Calculations on CuO2Sn (P4mm) with vdW-DF-cx (remark: doubtful: it relaxed to a cell whose proportions differ from the given one's by over 8%; without LO-TO splitting) yield a highest phonon wavenumber at q = 0 (without LO–TO splitting) of 526 cm⁻¹. With HSE03, we obtain for cubic perovskite cesium cadmium fluoride (Pm-3m) a calculated Eg of 5.10 eV. Calculations on Ir3Cu4Al5 (Cmm2) with GGA-PBEsol yield a density of electronic states g(E) within roughly 0.4 eV on either side of the Fermi level of 0.389 states/eV per atom. Calculations on ZnP4 (P21/c) with revTPSS (remark: doubtful: it includes the strain energy of another functional's geometry) yield an E_form of -0.07 eV/atom. With PET-OMat-S (machine-learned potential), we obtain for BiBr2LaN2 (Pmm2) (remark: doubtful: it includes the strain energy of another functional's geometry) an E_form of -0.47 eV/atom. With MACE-MPA-0 (machine-learned potential), we obtain for O6OsSr2Zr (P4/mmm) a bulk modulus B of 159 GPa. Calculations on HfO6Pb2Ti (Fm-3m) (-1.2% uniaxial strain parallel to [110]) with GGA-PBEsol (remark: doubtful) yield a hole effective mass (harmonic mean over directions) of 0.438 m_e. Calculations on SnHfO4 (Cmmm) with GGA-PBEsol yield a static dielectric constant ε0 of 17.0. Calculations on Al3GaN4 (Pmm2) with WC yield a calculated Eg of 2.49 eV. In experiments on Al0.75Ga0.25N (alloy, wurtzite, P63mc), the band gap is 5.25 eV (film, 300 K, deep-UV photoluminescence). With TASK, we obtain for AsMgNa (P4/nmm) (at 0.5 gigapascals) a calculated lowest direct bandgap of 3.028 eV. Calculations on N5Sc4Y (C2/m) (biaxially strained by -1.5% in the (010) plane) with PET-OMAD-S (machine-learned potential) yield a strain energy Es of 7.460 meV atom⁻¹ and a ⟨σ∥⟩ (tension positive) of -6.853 GPa. Calculations on Au2BiO4Sc (P-3m1) (biaxially strained by -1.5% in the (0001) plane) with HSE yield a calculated lowest direct bandgap of 2.678 eV. Calculations on GeN2Sn (Ima2) with GGA-PBE yield a cell length a of 5.708 Å, a unit-cell parameter b of 7.811 Å, a lattice parameter c of 5.154 Å, a D_calc of 6.340 g cm⁻³, a mean nearest-neighbour distance of 1.975 Å and a min. N–1NN distance of 1.845 Å. With GGA-PBE, we obtain for Ga4P3As (Cm) (-3% uniaxial strain along [010]) a longest P–neighbour distance in the first coordination sphere of 2.403 Å and an average transverse strain of 0.635 %. Calculations on Mo2Si6W (C222) (-2.4% uniaxial strain parallel to [001]) with PET-OMAD-S+D3(BJ) (machine-learned potential) yield a volume of 12.7 Å3/atom. With RPBE, we obtain for ferroelectric LN (R3c) (biaxially strained by +1.5% in the (0001) plane) a hole effective mass (harmonic mean over directions) of 2.401 m_e, a strain energy Es of 2.512 meV atom⁻¹ and a ⟨σ∥⟩ (tension positive) of 2.590 GPa.